wurtzite InN (space group P63mc), +3% biaxial strain in the (10-10) plane / PBE+D3 / volume 16.3 A^3/atom; vs experimental value: unstrained InN (P63mc): volume = 15.39 Å³/atom (diffraction)
rock-salt SnTe (space group Fm-3m) / PBEsol / volume 31.1 A^3/atom; vs experimental value: volume = 31.55 Å³/atom (diffraction)
InMo3Te3 (space group P63/m, no. 176), +3% biaxial strain in the (0001) plane / LDA / elastic strain energy 8.314 meV/atom / direction-averaged in-plane stress σip (positive for tension) 1.753 GPa
Pd (palladium) (space group Im-3m, no. 229) / PBEsol / volume 14.7 A^3/atom; vs experimental value: Pd (Fm-3m): volume = 14.71 Å³/atom (diffraction)